{"compound": "orthorhombic BiF3", "system": "(001) biaxial strain, ε_∥ = +2%, ε_⊥ = 0", "method": "PBEsol", "calculated electronic band gap [eV]": 5.03}
{"compound": "hexagonal InS", "space_group": "P-6m2", "system": "under biaxial strain of -1.5% in the (0001) plane", "expt.": "unstrained InS (orthorhombic, Pnnm): band gap 1.9 eV", "method": "LDA", "calculated electronic band gap [eV]": 0.88}
{"compound": "3R-MoSe2", "space_group": "R3m", "system": "-3% biaxial strain in the (0001) plane", "expt.": "MoSe2 (3-layer polytype, R3m): optical gap 1.4 eV (nanostructure, 2 layers, 4 K, photoluminescence)", "method": "GFN1-xTB (tight binding)", "remark": "doubtful: it relaxed to a cell whose proportions differ from the given one's by over 8%", "calculated electronic band gap [eV]": 1.09}
{"compound": "monoclinic ordered MoS0.25Se1.75", "space_group": "Pm", "system": "under biaxial strain of +1.5% in the (001) plane", "method": "HSE06@PBE", "calculated electronic band gap [eV]": 1.18}
{"compound": "monoclinic MgCdZn4O6", "space_group": "P2/m", "method": "PBEsol", "calculated electronic band gap [eV]": 0.61}
{"compound": "tetragonal K2FI", "space_group": "P4/mmm", "system": "under an applied pressure of 1 GPa", "method": "WC", "calculated electronic band gap [eV]": 2.56}
{"compound": "MgZnTe2", "space_group": "R3m", "system": "at 0.5 GPa", "method": "HSE06@PBE", "calculated electronic band gap [eV]": 2.24}
{"compound": "cubic perovskite SrSnO3", "expt.": "SrSnO3 (Pnma): band gap 4.16 eV", "method": "r2SCAN", "calculated electronic band gap [eV]": 1.82}
{"compound": "HgCl2", "space_group": "Cmce", "expt.": "HgCl2 (Pnma): band gap 4.4 eV", "method": "HSE06@PBE", "calculated electronic band gap [eV]": 4.01}
{"compound": "hexagonal Be2GaN2Cl", "space_group": "P-6m2", "method": "GW (G0W0@PBE)", "calculated electronic band gap [eV]": 2.53}
{"compound": "zinc-blende SiGe", "space_group": "F-43m", "expt.": "Si0.5Ge0.5 (alloy, amorphous): optical gap 1.45 eV (film, hydrogenated a-Si,Ge:H, about 50 at.% Ge, glow discharge, Tauc plot)", "method": "GW (G0W0@PBE)", "calculated electronic band gap [eV]": 1.05}
{"compound": "Ta2Nb2AsP3", "space_group": "C2", "system": "-1% uniaxial strain along [100]", "method": "PBE", "calculated electronic band gap [eV]": 0.00}
{"compound": "wurtzite GaP", "space_group": "P63mc", "expt.": "GaP (P63mc): band gap 2.19 eV (nanostructure, film, 10 K, photoluminescence excitation)", "method": "GW (G0W0@PBE)", "calculated electronic band gap [eV]": 2.14}
{"compound": "orthorhombic LiGaSe2", "space_group": "Ima2", "expt.": "LiGaSe2 (Pna21): band gap 3.34 eV (single crystal, 298 K)", "method": "r2SCAN", "calculated electronic band gap [eV]": 0.69}
{"compound": "YSc2AlN4", "space_group": "Cm", "system": "+2% biaxial strain in the (001) plane", "method": "PBE+rVV10L", "calculated electronic band gap [eV]": 0.25}
{"compound": "ZnSiO3", "space_group": "Cm", "method": "r2SCAN", "calculated electronic band gap [eV]": 1.66}
{"compound": "1T-HfS2", "space_group": "P-3m1", "expt.": "band gap 1.96 eV (n-type)", "method": "HSE06@PBE", "calculated electronic band gap [eV]": 1.75}
{"compound": "monoclinic Li2CO3", "system": "under biaxial strain of +2.4% in the (001) plane", "expt.": "unstrained Li2CO3 (C2/c): optical gap 7.5 eV (roughly, between 7.1 and 7.6 eV by the onset's assumed shape, at 295 K, by reflection electron energy loss spectroscopy)", "method": "HSE06@PBE", "calculated electronic band gap [eV]": 7.19}
{"compound": "GeSSe", "system": "freestanding sheet, +1% in-plane biaxial strain", "method": "HSE06", "calculated electronic band gap [eV]": 0.86}
{"compound": "monoclinic LaTaO4", "space_group": "P2/c", "method": "HSE06", "calculated electronic band gap [eV]": 5.50}
{"compound": "monoclinic AlB4N3As2", "space_group": "Cm", "method": "HSE06@PBE", "calculated electronic band gap [eV]": 1.22}
{"compound": "rhombohedral CePbAl2O6", "space_group": "R32", "method": "HSE06", "calculated electronic band gap [eV]": 1.25}
{"compound": "tetragonal In2GaAlN4", "space_group": "I-4", "system": "under +1.5% shear between [100] and [001]", "method": "HSE06@PBE", "calculated electronic band gap [eV]": 2.02}
{"compound": "GeBi2Te4", "system": "sheet, +1% biaxial strain in its plane", "method": "HSE06", "remark": "doubtful: the step to a band edge, which was taken from another method's bands, may not hold here", "calculated electronic band gap [eV]": 0.55}